tantalum niobium vanadium oxide (Ta3NbV4O20) (space group Pm)
functional: G0W0 with spin-orbit coupling
calculated band gap: 3.8 eV

Ba2ZnS3 (space group Pnma)
functional: HSE06
calculated band gap: 3.0 eV
observed: band gap = 3.18 eV (powder, optical absorption spectrum)